Simulation summary

At the DFT (r2SCAN) level, LiNO₃Sc₃ (space group Pm3̄m) shows a net moment of 0.0 μB/atom.

According to DFT (r2SCAN), delafossite AlAuO₂ (space group R3̄m) (temperature: 300) has a lattice thermal conductivity in its best direction at 300 K by the Boltzmann equation in r2SCAN of 40.49 W/(m K), a mean lattice thermal conductivity with one isotope of each element at 300 K by the Boltzmann equation in r2SCAN of 38.69 W/(m K), a share of the heat-carrying phonons' scattering that is by four-phonon collisions at 300 K by the Boltzmann equation in r2SCAN of 12.2 %, a free path beyond which half of the heat is carried at 300 K by the Boltzmann equation in r2SCAN of 47.9 nm, a lattice thermal conductivity along a at 300 K by the Boltzmann equation in r2SCAN of 40.49 W/(m K) and a lattice thermal conductivity along b at 300 K by the Boltzmann equation in r2SCAN of 40.49 W/(m K).

According to an optimally tuned hybrid (PBE-based), ordered BeTe₀.₈S₀.₂ (space group Cc) has a tuned share of exact exchange at short range of 35.9 % and a spread of the Wannier function that it's tuned on of 2.91 Å².

At the r2SCANh level, Ba₂H₆ORuSr (space group P4/mbm) shows a net moment of 0.0 μB/atom.

At the hybrid DFT (HSE06) level, ZnInNS (space group Pmn21) shows an electron mass in HSE06, in the heaviest direction of 0.15 mₑ, a least vertical distance from the electrons' band to the next, near its edge, in HSE06 of 2.15 eV and a least vertical distance from the electrons' band to the next, near its edge, in HSE06, up to 5 eV of 2.15 eV.

According to G0W0 from r2SCAN, fluorite-type CoSi2 (space group Fm-3m) has a lifetime of electrons at 2 eV by G0W0 of 17.4 fs, an inelastic mean free path of electrons at 2 eV by G0W0 of 8.8 nm, an inelastic mean free path of electrons at 5 eV by G0W0 of 2.9 nm, a lifetime of holes at 2 eV by G0W0 of 5.1 fs and an inelastic mean free path of holes at 2 eV by G0W0 of 1.2 nm.

According to DFT (r2SCAN), AsBe (space group I4̄m2) has a density of 4.27 g/cm³, a cohesive energy of 3.33 eV/atom and a states at Fermi level of 0.283 per eV per atom.

According to DFT (r2SCAN), alpha-NaAlO2 (space group R-3m) has an energy of formation of -2.8 eV/atom. In experiments on NaAlO2 (Pna21), the formation enthalpy is -1130 kJ/mol, or -2.94 eV/atom (298 K, thermochemical tables).